Cu2NbMg (Fm-3m) was studied in DFT (PBEsol), where its calculated energy band gap equals 0.00 eV. Within DFT (r2SCAN), Sn4Ni3 (C2/m) is found to have a cell volume per atom of 17.7 Å^3/atom. In experiments on Sn4Ni3 (C2/m), the volume is 17.86 Å³/atom (diffraction). Pt3PdCo4 (P4mm) (spins ferromagnetic) was studied in HSEsol, where its net spin moment equals 1.22 Bohr magnetons per atom. Within DFT (PBEsol), Cr7Ti6 (R-3m) is found to have an E_f of -0.04 eV/atom. Within SOGGA, Au3In (Pmmn) (+2.25% biaxial strain in the (001) plane, other dimensions held) is found to have an average DOS within approximately ±0.2 eV of the Fermi level of 0.323 states/eV per atom and a mean in-plane stress σ_∥ (positive = tensile) of 6.341 GPa. Al8Cu (I4/mmm) (biaxially strained by +2% in the (001) plane) was studied in HSEsol, where its cell volume per atom equals 15.9 Å^3/atom. CuBC4N4 (P-43m) was studied in RS-DDH, where its calculated energy band gap equals 6.11 eV. Tl4Ga3InSe8 (P3m1) was studied in rev-vdW-DF2, where its E_f equals -0.30 eV/atom.